Calculations on moissanite-6H (silicon carbide) (started as P63mc (form 1)) with r2SCAN yield a mean atomic volume of 10.4 Å3/atom. In the lab, it shows a volume of 10.36 Å³/atom (6-layer polytype, diffraction). With PBEsol, we obtain for TiNb2C [#194] a lattice constant a of 3.064 Å, a c-axis length of 14.50 Å, a ρ of 6.919 g/cc and a mean NN distance of 2.368 Å. With r2SCAN, we obtain for fcc Ca [Fm-3m] (+2% biaxial strain in the (111) plane, other dimensions held) a phonon resistivity ρ_ph perpendicular to c at room temperature of 5.522 uOhm cm and an electron mean free path at room temperature of 26.51 nm. Measurements on unstrained Ca (Fm-3m) find a resistivity of 3.45 μΩ cm (given as electrical conductivity). With PBEsol0, we obtain for potassium dichloroiodate(I) (KICl2) [#166] a computed E_g of 3.80 eV. Calculations on B2AsSb [R3m] (+1.5% biaxial strain in the (11-20) plane) with HSE06@PBE yield a computed E_g of 1.10 eV. With PBEsol, we obtain for ordered Zr0.5Ti0.5N [#166] a bulk modulus of 275 GPa. Calculations on rock-salt ZrN [Fm-3m] (at 10 GPa) with optB88-vdW yield a density of electronic states g(E) within roughly 0.2 eV on either side of the Fermi level of 0.327 states/eV per atom, a mean carrier speed at the Fermi energy of 10.31 10⁵ m/s, an isotropically averaged Drude plasma energy of 8.902 eV and a bulk resistivity × MFP, directional mean of 6.556 10⁻¹⁶ Ω m². Experimentally, ZrN (Fm-3m) has a plasma energy of 8.08 eV (film, Drude-Lorentz fit to a published dielectric function). Calculations on AlB2-type LuB2 [P6/mmm] with r2SCAN yield a density of electronic states g(E) within roughly 0.2 eV on either side of the Fermi level of 0.261 states/eV per atom and a mean carrier speed at the Fermi energy of 7.241 10⁵ m/s.